First-principles data

HgMgSeTe(11-20) slab (R3m), 4.4 Å thick layer by DFT-PBEsol → ionization potential (IP) 5.59 eV
Bi3SbTe6 (Cm), sheet, 2 layers by HSE06@PBE → electron affinity (EA) 4.20 eV
BaGa$_2$H$_2$ (P-3m1), fluorine substituting for hydrogen, 1 out of 12 by DFT-PBE → energy of substitution -3.85 eV
cubic argentous oxide(111) slab, 11.1 Å thick layer by LAK (remark: doubtful: it includes the strain energy of another functional's geometry) → specific surface energy 0.64 J/m^2
boron phosphide (BP) (P6$_3$/mmc), isolated sheet, 3-layer-thick film by hybrid DFT (HSE06) → ionization potential (IP) 5.47 eV
C$_6$Ge$_3$Si$_2$Sn (Cm) by GFN1-xTB (tight binding) → average electron effective mass 0.41 m0
antimony(III) selenide (Sb$_2$Se$_3$) (Pnma), isolated sheet, 3-layer-thick film by HSE06@PBE → ionization potential (IP) 5.25 eV; vs observed: Sb2Se3 (orthorhombic, Pbnm setting, Pnma): ionisation energy 5.13 eV ((100) face, XPS valence band edge and secondary electron cut-off)
Ge$_2$Se$_3$Sn$_2$Te, isolated sheet by RPBE (remark: doubtful) → ionization potential (IP) 4.03 eV
Ga$_2$In$_2$S$_3$Se, isolated sheet by PET-OMAD-S (machine-learned potential) → formation energy per atom -0.53 eV per atom
KSbSe2 (P2/c), (001) surface, 12.5 Å film by rev-vdW-DF2 → theoretical min. direct gap 1.091 eV
face-centered cubic gold by revPBE+D3(BJ) → mean density of states in a window of roughly ±0.2 eV centred on E$_F$ 0.281 states/eV per atom, average Fermi velocity 13.46 10⁵ m/s
AlCd$_2$Ga$_3$S$_8$ (C2) by DFT (r2SCAN) → formation energy per atom -0.93 eV per atom
GeO$_8$SiSn$_2$ (Cmm2), neutral tin vacancy (site 1 of 2), 24-atom supercell by DFT-PBEsol → mean outward displacement of first-shell atoms from the defect site 0.074 Å, largest displacement of a host atom 0.140 Å
AuInTe2 (P3m1) by DFT-PBEsol → unit cell dimension a 4.538 Å, lattice parameter c 7.342 Å, volumetric mass density 7.190 g/cm³, mean nearest-neighbour (NN) spacing 2.744 Å, shortest interatomic distance 2.660 Å
Si5C (I-4m2), (100) surface, 7.1 Å film, hydrogen-capped by DFT (LDA) → ionization potential (IP) 4.20 eV
ordered Zr$_{0.2}$Ti$_{0.8}$N (Immm) by revTPSS → mean density of states in a window of roughly ±0.4 eV centred on E$_F$ 0.416 states/eV per atom
W3MoS6Se2 (Cm), sheet, 2 layers by HSE03 → theoretical min. direct gap 1.825 eV
ordered NiGe$_{0.5}$Si$_{0.5}$(110) slab (Pmm2), 4.5 Å thick layer by DFT (LDA) (remark: doubtful: it includes the strain energy of another functional's geometry) → specific surface energy 1.33 J/m^2
rutile germanium oxide(100) slab (P4$_2$/mnm), 8.8 Å thick layer by PBE+D3(BJ) → theoretical min. direct gap 1.786 eV; vs observed: bulk GeO2 (rutile, P42/mnm): band gap 4.68 eV
Sc$_2$SeTe$_2$ (R-3m), isolated sheet, layer number N = 1 by PET-OMAD-S (machine-learned potential) (remark: doubtful: it includes the strain energy of another functional's geometry) → formation energy per atom -1.34 eV per atom
B$_4$Co$_2$Mo(100) slab (Immm), 6.0 Å thick layer by DFT-PBE → specific surface energy 3.00 J/m^2
HfO$_8$Sn$_3$ (C222), neutral interstitial hafnium, supercell size: 36 atoms, reference: pure elements by r2SCAN+rVV10 (remark: doubtful: it includes the strain energy of another functional's geometry) → E$_f$ 0.69 eV
ordered AlAs$_{0.5}$P$_{0.5}$ (P3m1), neutral interstitial aluminum, supercell size: 48 atoms, reference: pure elements by MS2 (remark: doubtful: it includes the strain energy of another functional's geometry) → E$_f$ 4.03 eV
fcc Ca (Fm-3m), (110) surface, 9.6 Å film by MEAM (force field) → specific surface energy 0.47 J/m^2